Simulation summary

| Formula | Space group | Case | Method | Remark | Result | lab value |
|---|---|---|---|---|---|---|
| BaSi2 | P6/mmm | - | DFT (PBEsol) | - | unit cell dimension a 4.099 Å; lattice parameter c 5.017 Å | a = 4.39, c = 4.83 Å (diffraction) |
| Cd$_{4}$Te$_{3}$S | P$\bar{4}$3m | - | RPBE | - | compression modulus 32 GPa | - |
| SiPCl | P1 | - | PBE+D3(BJ) | - | unit cell dimension a 5.406 Å; b-axis length 5.412 Å; lattice parameter c 6.174 Å | - |
| SnZrSSe$_{3}$ | Cm | 2D sheet, number of layers: 1 | HSE06@PBE | - | electron affinity (EA) 4.9 eV | - |
| TiHfN$_{2}$Cl$_{2}$ | P2$_{1}$/m | - | HSE06 hybrid DFT | - | calculated smallest direct gap 2.143 eV | - |
| alpha-cristobalite GeO$_{2}$ | - | (001) surface plane, 7.2 Å thick layer | DFT (PBEsol) | - | IP 8.1 eV | - |
| GaSb | I$\bar{4}$m2 | (100) surface plane, 5.4 Å thick layer | DFT-LDA | doubtful: it includes the strain energy of another functional's geometry | surface energy γ 0.4 J/m² | - |
| BaPb$_{2}$SrHF$_{7}$ | Amm2 | - | DFT (PBE) | doubtful | m$_{h}$* (harmonic average over directions) 4.478 m_e | - |
| WMoAl10 | P312 | neutral Al vacancy (site 2 of 5), 36-atom cell | WC | - | DOS near E$_{F}$ (about ±0.4 eV) 0.281 states/eV per atom | - |
| TlCsClI | P4mm | (110) surface plane, 3.4 Å thick layer | r2SCAN+D3(BJ) | doubtful: it includes the strain energy of another functional's geometry | surface energy γ 0.2 J/m² | - |
| PtPdTe$_{2}$ | R3m | - | PET-OMAD-S (machine-learned potential) | - | E$_{f}$ -0.3 eV/atom | - |
| In | - | (001) thin film, roughly 7 Å in thickness, outermost In sites occupied by Fe | DFT (PBEsol) | - | workfunction 4.4 eV | - |
| CuZnNi$_{2}$ | Fm$\bar{3}$m | (110) surface plane, 8.0 Å thick layer | DFT (PBEsol) | - | surface energy γ 1.9 J/m² | - |
| ScBi2AlO6 | R3 | - | DFT-LDA | - | V/N 12 A^3/atom | - |
| Cd | I4/mmm | (001) surface, 13.0 Å film | WC | - | DOS near E$_{F}$ (about ±0.2 eV) 0.394 states/eV per atom | - |
| Ti$_{2}$ZrPb$_{3}$O$_{9}$ | Pmm2 | - | DFT (PBEsol) | - | calculated largest eigenvalue gap in the neighborhood of the Fermi level 2.051 eV; calculated gap between the highest occupied and lowest unoccupied levels 2.051 eV | - |